At the PET-OMat-S (machine-learned potential) level, Rh4Pd5 (I4/mmm) shows an E_form of 0.08 eV per atom.

At the r2SCAN+rVV10 level, Zr2Al3Ni (R-3m) shows an E_form of -0.63 eV per atom.

At the RS-DDH level, RbLiMoO4 (P31c) shows a calculated Eg (direct) of 8.110 eV.

At the DFT-LDA level, Hf2TaS2Se4 (P3m1) (+1.6% uniaxial strain along [0001]) shows an average DOS within approximately ±0.2 eV of the Fermi level of 0.311 states/eV per atom.

According to SevenNet-l3i5 (machine-learned potential), Pt4Rh (I4/m) has an E_form of -0.02 eV per atom.

In the lab, C6H6F8O6 (C2/c) at ambient pressure shows a volume of 11.06 Å³/atom (293 K, diffraction). At the rVV10 level, C6H6F8O6 (C2/c) (under 4 GPa) shows a cell volume per atom of 8.7 Å^3/atom.

At the MS1 level, Ca5B3O9F (Cm) (+6.75% [100]/[010] shear strain) shows a lowest photon energy hν with α ≥ 10 μm⁻¹ of 6.879 eV, a R(589 nm) of 6.519 %, a n at 589 nm of 1.686, an extinction coefficient at 589 nm of 0.000, a n at 193 nm of 2.057 and an extinction coefficient at 193 nm of 0.085.

According to r²SCAN, Ba4Ga6O12S (I-43m) has an electron effective mass of 0.42 m_0.

According to GGA-PBEsol, Hf3Co2Li3 (P-62m) has a cell volume per atom of 16.3 Å^3/atom.

According to GW (G0W0@r2SCAN), Al2BAs3 (Imm2) has a calculated energy band gap of 1.50 eV.

According to GGA-PBEsol, Mn3FeZn12 (Im-3m) (remark: doubtful) has a magnetic moment of 0.56 μB/atom.

In experiments on Al2SiO5 (P-1), a = 7.126, b = 7.852, c = 5.572 Å (single crystal, single-crystal X-ray diffraction, on the paper's own axes). In experiments on unstrained Al2SiO5 (kyanite, P-1), the density is 3.675 g/cm³ (X-ray density). According to r²SCAN, kyanite (Al2SiO5) (P-1) (-2.4% axial strain in the [100] direction) has a lattice parameter a of 5.434 Å, a cell parameter along the b axis of 7.134 Å, a unit-cell edge length c of 7.901 Å, a D_calc of 3.728 g/cm3, an average distance from each atom to its closest neighbor of 1.716 Å and a shortest O nearest-neighbour distance of 1.618 Å.

At the DFT-LDA level, Ta2Cr (I4/mmm) (+1% uniaxial strain along [110]) shows an average DOS within approximately ±0.2 eV of the Fermi level of 1.148 states/eV per atom and an avg. Fermi velocity vF of 3.821 10⁵ m/s.

At the PBEsol+DMFT level, Ta5Mn4Ni (P4/mmm) (+3% biaxial strain in the (001) plane, other dimensions held) shows a largest long-lived d-shell local moment in the paramagnetic state of 0.222 μ_B, a largest instantaneous d-electron local moment of 1.793 μ_B and a quasi-particle mass in units of the bare band mass of 1.285.

According to GGA-PBEsol, Sc5Sb4Te (Immm) has an E_form of -1.04 eV per atom.

According to HSE06+D3(BJ), VPt3Se4Te4 (P3m1) (AFM, alternating (0001) planes) has an average DOS within approximately ±0.4 eV of the Fermi level of 0.192 states/eV per atom and a maximum local spin moment of 1.976 μ_B.

Measurements on CdTeMoO6 (tetragonal, P-421m) find a band gap of 3.59 eV. According to evGW@r2SCAN, CdTeMoO6 (P21212) has a calculated energy band gap of 5.47 eV.

As measured, CuTlSe2 (I-42d) has a volume of 24.81 Å³/atom (diffraction). According to r²SCAN, CuTlSe2 (P-4m2) has a cell volume per atom of 25.8 Å^3/atom.

According to r²SCAN, Ti2CrIr2CuGa2 (P-4m2) (P-4m2 order with 67% unlike pairs) has a lattice parameter a of 4.328 Å, a unit-cell edge length c of 5.911 Å, a D_calc of 11.02 g/cm3 and an average distance from each atom to its closest neighbor of 2.609 Å.

According to PET-OMat-S (machine-learned potential), Pt3Cu4 (R3m) (under biaxial strain of +2% in the (0001) plane, other dimensions fixed) has a strain energy of 14.06 meV per atom and an average in-plane normal stress (+ tensile, − compressive) of 7.803 GPa.

According to r2SCAN+D3(BJ), CH5NSe2 (Pc) (at 4 GPa) has a cell volume per atom of 11.7 Å^3/atom.

When unstrained BaSiO3 (P212121) is measured, the refractive index is 1.67. At the HSE06+BSE level, high-temperature BaSiO3 (-1.2% (001) biaxial strain) shows a R(589 nm) of 7.814 % and a n at 589 nm of 1.776.

According to GGA-PBEsol, Pt2ZnPb2 (P-3m1) (using the Pt2ZnGa2 cell parameters) has an average distance from each atom to its closest neighbor of 2.567 Å and a mean distance between the lead site and the 11 closest atoms of 2.811 Å.

According to GGA-PBEsol, Cu3Te6BrCl2 (P1) has an average DOS within approximately ±0.4 eV of the Fermi level of 0.276 states/eV per atom.